First-principles data

At the DFT (PBE) level, ordered SnS<sub>0.25</sub>Se<sub>0.75</sub> in Pmmm, #47 shows a formation energy of -0.42 eV per atom.
At the DFT (PBE) level, WMoO6 in P4/mmm shows a density of states at the Fermi level of 0.047 states/eV per atom, a shear modulus (Hill average) of 120.5 GPa, a Young's modulus (Hill average) of 306.0 GPa, an elastic constant C11 of 577.6 GPa, an elastic constant C12 of 44.88 GPa and an elastic constant C13 of 44.84 GPa.
According to PET-OMat-S (machine-learned potential), KScSTe in R3m has a formation energy of -1.48 eV per atom.
At the DFT (PBEsol) level, In2Ga2AsSb3 in R3m (remark: doubtful) shows a density of states within about 0.2 eV of the Fermi level of 0.024 states/eV per atom.
At the r2SCAN meta-GGA level, Sc<sub>3</sub>Al<sub>2</sub>BN<sub>6</sub> in C2/m, #12 (remark: doubtful) shows an electron effective mass of 0.53 electron masses.
According to PET-OMat-S (machine-learned potential), GdYAs2 in R-3m has an elastic constant C44 of 58.19 GPa, a Poisson's ratio (Hill average) of 0.240, a longitudinal speed of sound in a polycrystal of 4.443 km/s, a transverse speed of sound in a polycrystal of 2.600 km/s and an elastic Debye temperature of 292.6 K.
At the DFT (PBEsol) level, TiWRuAl<sub>2</sub> in I4mm, #107 shows a formation energy of -0.32 eV per atom.
According to DFT (PBE), Hf<sub>2</sub>NbO<sub>6</sub> in P-3m1, #164 has a volume of 10.7 Å³ per atom.
At the DFT (PBEsol) level, ZrNb<sub>7</sub>N<sub>8</sub> in P2/m, #10 shows a lattice constant a of 5.397 Å, a lattice constant b of 3.105 Å, a lattice constant c of 10.32 Å, a density of 8.317 g/cm³, a mean distance to the nearest neighbour of 2.165 Å and a β of the conventional cell of 99.69 °.
At the PET-OMAD-S (machine-learned potential) level, TiHfCN in P4/mmm, #123 shows an elastic constant C44 of 145.2 GPa, a Poisson's ratio (Hill average) of 0.215, a longitudinal speed of sound in a polycrystal of 7.025 km/s, a transverse speed of sound in a polycrystal of 4.232 km/s and an elastic Debye temperature of 629.5 K. In the lab, TiHfCN (alloy, Fm-3m) shows a Poisson's ratio of 0.21 (sound velocity).
At the GW (G0W0 from LDA) level, matlockite-type BaHCl shows a computed smallest direct gap of 5.476 eV.
At the MACE-MPA-0 (machine-learned potential) level, HfMoN<sub>2</sub> in P-3m1, #164 shows a bulk modulus of 260 GPa.
At the DFT (PBEsol) level, Ge3Si3N8 in P-6 (+1.6% biaxial strain in the (0001) plane) shows a strain normal to the (0001) plane of -0.632 %.
At the PET-OMAD-S (machine-learned potential) level, Sn<sub>2</sub>C<sub>3</sub>Si<sub>3</sub> in P3m1, #156 shows a lowest optical phonon at the zone centre (negative if imaginary) of -266.5 cm⁻¹.
At the r2SCAN meta-GGA level, a free-standing 2D crystal of SnGeBi<sub>4</sub>Se<sub>8</sub> (remark: doubtful) shows an electron affinity of 5.73 eV.
At the PBE+U level, SrCr<sub>2</sub>F<sub>8</sub> in C2/m, #12 shows a magnetic moment of 0.00 μB per atom.
At the GFN1-xTB (tight binding) level, InGa3O6 in Cm (+1.5% biaxial strain in the (001) plane) shows a volume of 12.1 Å³ per atom.
At the HSE06@PBE level, RbLaTa2O7 in P4/mmm (+1% biaxial strain in the (110) plane) shows a computed smallest direct gap of 4.355 eV.
According to rev-vdW-DF2, BN in P-6m2 has a shear modulus (Hill average) of 96.29 GPa, a Young's modulus (Hill average) of 235.0 GPa, an elastic constant C11 of 888.9 GPa, an elastic constant C12 of 201.1 GPa and an elastic constant C13 of -0.60 GPa. In the lab, BN (cubic (c-BN), F-43m) shows a shear modulus of 405 GPa. In the lab, BN (phase not stated) shows a Young's modulus of 85.5 GPa (ceramic, 298 K, parallel to grain).
At the DFT (PBE) level, In2GaAlO6 in P-6m2 (+0.8% uniaxial strain along [0001]) shows a mean transverse strain of -0.237 %.
According to rev-vdW-DF2, Sn3GeO4 in Cm (+1% uniaxial strain along [001]) has an energy relative to the unstrained cell of 0.411 meV/atom and a uniaxial stress, positive in tension of 0.272 GPa.
At the DFT (PBE) level, Cu4Sn2SiGeO12 in R3 shows a largest spin moment on one atom of 0.669 μB.
At the PBE+D3(BJ) level, portlandite CaH<sub>2</sub>O<sub>2</sub> (biaxially strained by +3% in the (0001) plane) shows a static dielectric constant of 9.5.
According to DFT-LDA, Si-XII (under 2.5 GPa) has a computed band gap of 0.00 eV. Measurements on Si (phase not stated) at ambient pressure find a band gap of 1.12 eV (indirect, intrinsic).